DFT results

Formula; Space group; System; lab value; Method; Remark; Result
Pb4SnSTe4; R-3m; (10-10) plane strained biaxially by -1%; -; DFT-PBEsol; -; wavenumber of the lowest-lying optical phonon at the Brillouin zone centre (negative if imaginary) 32.69 cm-1
Ca2Pb3Bi2O2; P-4m2; -; -; DFT-HSE06; -; heat of formation -0.91 eV atom⁻¹
Si-III; -; at 3 GPa; Si (Ia-3) at ambient pressure: volume = 18.26 Å³/atom (diffraction); DFT (LDA); -; volume per atom 17.3 Å³/atom
Hf4GeSi; I422; -; -; PET-OMat-S (machine-learned potential); -; bulk modulus B_0 133 GPa
Ru5Pt3; Amm2; -; -; DFT-r2SCAN; -; volume per atom 14.2 Å³/atom
Ag2ZnSiS4; I-4; -; -; DFT-PBEsol; -; electron effective mass 0.19 m0
Ta4AlSi; I422; -; -; MS2; -; calculated bandgap 0.00 eV
Mg3Cd3Se5Te; P3m1; -; -; PET-OMAD-S (machine-learned potential); without LO-TO splitting; ω_max(Γ) 294 cm-1
Ti6Zn2C; P-62m; -; -; DFT-HSE06; -; DOS near E_F (about ±0.2 eV) 0.631 states/eV per atom
Cs2AgAuTe2; P-6m2; under uniaxial strain of -0.5% in the [0001] direction; -; DFT-r2SCAN; -; volume per atom 37.2 Å³/atom
LaCdSi2; P-3m1; -; -; DFT (LDA); -; DOS near E_F (about ±0.2 eV) 0.423 states/eV per atom
Y3Sc2InN6; P3m1; -; -; DFT-r2SCAN; -; volume per atom 13.2 Å³/atom
Sr2MgSe3; P-3m1; -; -; DFT (LDA); -; calculated bandgap 1.91 eV
W3Cu2Al3; P3m1; -; -; vdW-DF; -; calculated bandgap 0.00 eV
Ac2SeSTe; P3m1; -; -; DFT-PBEsol; -; volume per atom 33.3 Å³/atom
InGa3As4; I-42m; at 3 GPa; -; DFT-HSE06; -; "a-axis length 5.714 Å; c-axis lattice parameter 11.41 Å; mass density 5.562 g/cm³; average nearest-neighbour interatomic distance 2.450 Å; shortest As–X distance (X in the first shell) 2.425 Å; longest center-to-vertex distance in the As coordination polyhedron 2.586 Å"
Hg2Zn3S2Se3; R3m; -; -; DFT-HSE06; doubtful: it includes the strain energy of another functional's geometry; heat of formation -0.61 eV atom⁻¹
BaRhIrGa2; I-4m2; -; -; DFT (LDA); -; DOS near E_F (about ±0.2 eV) 0.297 states/eV per atom
OsGe; P213; -; -; DFT-r2SCAN; -; volume per atom 14.8 Å³/atom
CdIn2SiO6; R3; -; -; MACE-MPA-0+D3(BJ) (machine-learned potential); -; "single-crystal elastic constant C44 54.94 GPa; Poisson's ratio (Voigt–Reuss–Hill average) 0.324; polycrystalline longitudinal sound velocity 6.108 km/s; transverse elastic wave velocity in the polycrystal 3.119 km/s; Debye temperature (elastic) 459.6 K"
YCu2Ag2Zn2; Imm2; -; -; DFT-PBEsol; -; "DOS near E_F (about ±0.4 eV) 0.420 states/eV per atom; polycrystalline shear modulus in the Voigt-Reuss-Hill approximation 31.60 GPa; E_Hill 86.43 GPa; maximum zone-centre vibrational frequency of the computational cell 245.5 cm-1; mixing energy relative to YCu4Zn2 and YAg4Zn2 in the I4/mmm structure 26.68 meV per atom; Poisson's ratio (Voigt–Reuss–Hill average) 0.368"
Rb4RhO4; C2/m; -; -; DFT (LDA); -; highest spin moment of any atom 1.508 Bohr magnetons
ZrIrPtNi; Pmmm; -; -; DFT-PBEsol; -; volume per atom 14.7 Å³/atom
Sn6S2SeTe3; C2/m; -; -; DFT-r2SCAN; -; volume per atom 28.7 Å³/atom